DFT results

| Formula | Symmetry | Case | Method | Remark | Highest-frequency Γ mode without LO–TO splitting [cm⁻¹] | experiment |
|---|---|---|---|---|---|---|
| intermetallic RhPtAl2 | P4/mmm, #123 | - | DFT-r2SCAN | without LO-TO splitting | 326 | - |
| HfW3C2As2 | P3m1, #156 | - | DFT-PBEsol | without LO-TO splitting | 652 | - |
| BiAsSe3 | R3m | at 2 GPa | rVV10 | without LO-TO splitting | 205 | - |
| intermetallic Sc6Au4AlIn | I4/mmm, #139 | - | DFT-r2SCAN | without LO-TO splitting | 282 | - |
| intermetallic RuPt4 | I4/m, #87 | - | DFT-r2SCAN | without LO-TO splitting | 178 | - |
| BaHgSbH | P4/nmm, #129 | - | DFT-PBEsol | without LO-TO splitting | 688 | - |
| Li3CuCl4 (lithium copper chloride) | I-42m, #121 | - | PET-OMat-S (machine-learned potential) | without LO-TO splitting | 365 | - |
| AgAlO2 (silver aluminum oxide) | I-42d, #122 | - | DFT-PBEsol | without LO-TO splitting | 803 | AgAlO2 (3-layer polytype, R-3m): highest zone-centre phonon 711 cm⁻¹ (powder, Raman) |